Computed values

According to PBEsol, GaN3Sc2 [Pmmm, orthorhombic] (remark: without LO-TO splitting) has a maximum zone-center phonon frequency (no LO-TO splitting) of 674 cm-1.
At the PET-OMAD-S (machine-learned potential) level, S5SeSr4 [Cm, monoclinic] (remark: without LO-TO splitting) shows a maximum zone-center phonon frequency (no LO-TO splitting) of 402 cm-1.
According to PBEsol, FeGa [Pm-3m] (on the lattice of FeAl) (remark: without LO-TO splitting) has a maximum zone-center phonon frequency (no LO-TO splitting) of 271 cm-1.
According to r²SCAN, RbAu3Si [R3m] (+1.5% biaxial strain in the (11-20) plane) (remark: without LO-TO splitting) has a maximum zone-center phonon frequency (no LO-TO splitting) of 304 cm-1.
At the HSE06 level, perovskite LaLuO3 (remark: without LO-TO splitting) shows a maximum zone-center phonon frequency (no LO-TO splitting) of 631 cm-1.
At the PBEsol level, Ge5SSeTe3 [Cm, monoclinic] (remark: without LO-TO splitting) shows a maximum zone-center phonon frequency (no LO-TO splitting) of 232 cm-1.
At the r²SCAN+rVV10 level, P2PbTe4 [R-3m, rhombohedral] (fixed PbAs2Te4 cell) (remark: without LO-TO splitting) shows a maximum zone-center phonon frequency (no LO-TO splitting) of 257 cm-1.
In experiments on MoO2 (monoclinic, P21/c), the highest zone-centre phonon is 740 cm⁻¹ (film, Raman spectroscopy). At the PET-OMat-S (machine-learned potential) level, MoO2 [P42/mnm, tetragonal] (fixed VO2 cell) (remark: doubtful: it relaxed to a cell whose proportions differ from the given one's by over 8%; without LO-TO splitting) shows a maximum zone-center phonon frequency (no LO-TO splitting) of 847 cm-1.
According to PET-MAD-S 1.6 (machine-learned potential), AlIn3N5Sc [R3m, rhombohedral] (remark: without LO-TO splitting) has a maximum zone-center phonon frequency (no LO-TO splitting) of 756 cm-1.
Measurements on CSi (3-layer polytype, F-43m) find a highest zone-centre phonon of 795 cm⁻¹ (Raman). At the rev-vdW-DF2 level, CSi [Cmmm, orthorhombic] (remark: doubtful: the k-mesh, or the interpolation on it, may be too coarse; without LO-TO splitting) shows a maximum zone-center phonon frequency (no LO-TO splitting) of 1411 cm-1.
At the PBEsol level, LiNbOsPb [F-43m, cubic] (remark: without LO-TO splitting) shows a maximum zone-center phonon frequency (no LO-TO splitting) of 384 cm-1.
According to HSE06, awaruite (FeNi3) ([110] axis strained by -3%, remaining dimensions unchanged) (remark: without LO-TO splitting) has a maximum zone-center phonon frequency (no LO-TO splitting) of 329 cm-1.
At the r²SCAN level, Cd3Mg2Te5 [I-4m2, tetragonal] (remark: without LO-TO splitting) shows a maximum zone-center phonon frequency (no LO-TO splitting) of 278 cm-1.
Experiment gives PtS2 (P-3m1) a highest zone-centre phonon of 343 cm⁻¹ (film, Raman). According to r²SCAN, PtS2 [Fd-3m, cubic] (remark: without LO-TO splitting) has a maximum zone-center phonon frequency (no LO-TO splitting) of 354 cm-1.
According to r²SCAN, CuZn4 [I4/mmm, tetragonal] (fixed Pt4Cu cell) (remark: without LO-TO splitting) has a maximum zone-center phonon frequency (no LO-TO splitting) of 169 cm-1.
According to PBEsol, LaN2STa [P4mm, tetragonal] (remark: without LO-TO splitting) has a maximum zone-center phonon frequency (no LO-TO splitting) of 593 cm-1.
At the PBEsol level, AsAu2S4Sb [P1, triclinic] (remark: without LO-TO splitting) shows a maximum zone-center phonon frequency (no LO-TO splitting) of 405 cm-1.
According to LDA, Pb3SSnTe3 [R3m, rhombohedral] (remark: without LO-TO splitting) has a maximum zone-center phonon frequency (no LO-TO splitting) of 186 cm-1.
According to rVV10, Al2O11Ti4 [P-1, triclinic] (remark: without LO-TO splitting) has a maximum zone-center phonon frequency (no LO-TO splitting) of 943 cm-1.
According to PET-OMAD-S+D3(BJ) (machine-learned potential), TlMgAlI2Br4 [C2] (remark: without LO-TO splitting) has a maximum zone-center phonon frequency (no LO-TO splitting) of 318 cm-1.
In experiments on ZnTe (F-43m), the highest zone-centre phonon is 176.8 cm⁻¹ (inelastic neutron scattering at room temperature). At the PBEsol level, ZnTe [P42/mnm] (remark: without LO-TO splitting) shows a maximum zone-center phonon frequency (no LO-TO splitting) of 196 cm-1.
At the r²SCAN level, AsAuBa2 [Fm-3m, cubic] (remark: without LO-TO splitting) shows a maximum zone-center phonon frequency (no LO-TO splitting) of 103 cm-1.
According to PBEsol, HfSc2Zn6 [P6/mmm, hexagonal] (remark: without LO-TO splitting) has a maximum zone-center phonon frequency (no LO-TO splitting) of 235 cm-1.
At the HSE06 level, AgAsTe2Y2 [I-4m2, tetragonal] (fixed AgIn2AsTe2 cell) (remark: without LO-TO splitting) shows a maximum zone-center phonon frequency (no LO-TO splitting) of 236 cm-1.
At the PET-MAD-S 1.6 (machine-learned potential) level, Rb2S4SnTh [P2/m, monoclinic] (remark: without LO-TO splitting) shows a maximum zone-center phonon frequency (no LO-TO splitting) of 297 cm-1.
According to r²SCAN, AgAs2Ga3S2 [P-4m2, tetragonal] (fixed AgGa3As2Se2 cell) (remark: without LO-TO splitting) has a maximum zone-center phonon frequency (no LO-TO splitting) of 312 cm-1.
According to HSE06, Hg2Mg2SeTe3 [P-4m2, tetragonal] (remark: without LO-TO splitting) has a maximum zone-center phonon frequency (no LO-TO splitting) of 285 cm-1.
According to HSE06, Al2CuRu [Fm-3m, cubic] (remark: without LO-TO splitting) has a maximum zone-center phonon frequency (no LO-TO splitting) of 324 cm-1.
At the PET-MAD-S 1.6 (machine-learned potential) level, FeGa12Ru3 [Amm2, orthorhombic] ((001) plane strained biaxially by +3.6%, remaining dimensions unchanged) (remark: without LO-TO splitting) shows a maximum zone-center phonon frequency (no LO-TO splitting) of 297 cm-1.
At the rigid-ion Morse (force field) level, SiGeO4 [P1] (at 4 GPa) (remark: without LO-TO splitting) shows a maximum zone-center phonon frequency (no LO-TO splitting) of 1056 cm-1.
At the PET-OMat-S (machine-learned potential) level, Co2Ge2Zr [I4/mmm, tetragonal] (biaxially strained by -1.6% in the (110) plane) (remark: without LO-TO splitting) shows a maximum zone-center phonon frequency (no LO-TO splitting) of 340 cm-1.
According to MACE-MPA-0 (machine-learned potential), Cd2HgSe3 [Cc] (-1.5% biaxial strain in the (001) plane) (remark: without LO-TO splitting) has a maximum zone-center phonon frequency (no LO-TO splitting) of 168 cm-1.